Cs2LiLuF6 (Fm-3m); PBE0; computed bandgap: 10.02 eV
LiBaP3O9 (#146); DFT-HSE06; computed bandgap: 7.28 eV
CsKCa2F6 (#44); r2SCAN0; computed bandgap: 10.14 eV
HfBrCl (P21/m); HSEsol; computed bandgap: 1.15 eV
Rb2NaGaAs2 (#72); HSEsol; computed bandgap: 1.52 eV
LiLuOF2 (#129); DFT-HSE06; computed bandgap: 6.45 eV
ScO(OH) (#36); DFT-r2SCAN; computed bandgap: 5.01 eV
K2CS3 (#15); DFT-HSE06; computed bandgap: 2.53 eV
Na2Mn2P3O9N (#198); r2SCAN+rVV10; computed bandgap: 2.92 eV
LiGaH4 (#152); DFT-HSE06; computed bandgap: 6.22 eV
KNaPtTe2 (#59); r2SCAN+rVV10; computed bandgap: 0.69 eV
PdSeS (#4); DFT-HSE06; computed bandgap: 1.25 eV [observed: PdSeS (alloy, Pbca): band gap = 0.65 eV]
Ba3Dy2O3(BO3)2 (#194); DFT-r2SCAN (remark: 4f levels left out); computed bandgap: 3.91 eV
Sb2O3 (#227); DFT-HSE06; computed bandgap: 4.34 eV [observed: band gap = 4.2 eV (senarmontite)]
LiSrAlF6 (P-31c); DFT-HSE06; computed bandgap: 9.75 eV [observed: optical gap = 10.4 eV (optical absorption edge)]
LiTcO4 (#63); GW (G0W0 from r2SCAN); computed bandgap: 5.85 eV
Be4In3Al5S16 (#81); DD-RSH-CAM with spin-orbit coupling; computed bandgap: 4.28 eV
PdTcBr6 (#146); DFT-HSE06; computed bandgap: 1.74 eV
VF4 (I4/mmm); r2SCAN+U+rVV10; computed bandgap: 1.92 eV
Ba3CdOs2O9 (#164); DFT-r2SCAN; computed bandgap: 1.28 eV
SrSiB2N4 (#159); DFT-r2SCAN; computed bandgap: 3.32 eV
RbYMg2Se4 (#166); GW (G0W0 from r2SCAN); computed bandgap: 3.89 eV
NiO2 (#186); r2SCAN+rVV10; computed bandgap: 1.29 eV
RhBe4B (#160); DFT-PBE; computed bandgap: 0.00 eV
HgZn4Te5 (#82); DFT-HSE06; computed bandgap: 1.65 eV
Ca2CoFeO6 (#14); r2SCAN+U; computed bandgap: 0.00 eV
Mg2ZnN2 (I4/mmm); DFT-HSE06; computed bandgap: 1.33 eV
CaPt4Zn2 (#139); DFT-r2SCAN; computed bandgap: 0.00 eV
Fe2Cl3 (#8); r2SCAN+U+rVV10; computed bandgap: 0.00 eV
NbIBr3 (P-1); DFT-HSE06; computed bandgap: 1.29 eV
alpha-La2S3; DFT-HSE06; computed bandgap: 1.73 eV [observed: La2S3 (phase not stated): band gap = 2.77 eV]
PaTiN3 (#62); DFT-HSE06; computed bandgap: 1.06 eV